Simulation summary

crystal  space group  system  theory  result  measured
InBAs$_2$  No. 156  -  PBE  ρ 5.415 g cm⁻³; mean nearest-neighbour distance 2.255 Å; a 3.829 Å; lattice parameter c 6.652 Å; average distance from the B site to its 4 nearest neighbors 2.244 Å  -
SnZnAg$_2$Te$_4$  No. 121  -4.5% uniaxial strain along [001]  PBE  V/N 33 A^3/atom  -
Li4Au2CdSn  R3m  -  MACE-MPA-0 (machine-learned potential)  bulk modulus B 52 GPa  -
Al$_2$NP  No. 160  +0.5% uniaxial strain along [1-100]  PBEsol  computed band gap 0.0 eV  -
SnO  No. 31  -  HSE06@PBE  computed band gap 2.0 eV  SnO (P4/nmm): band gap 0.7 eV (indirect, approximate)
Ti4AlC2Sb  P-6m2  -  r2SCAN  near-Fermi-level density of states (DOS, window half-width ≈ 0.2 eV) 0.393 states/eV per atom  -
Al$_2$CuCo  No. 123  -  PBE  net magnetization 0.1 Bohr magnetons per atom  -
TaC  P63/mmc  -  PBEsol  V/N 13 A^3/atom  TaC (Fm-3m): volume 11.04 Å³/atom (diffraction)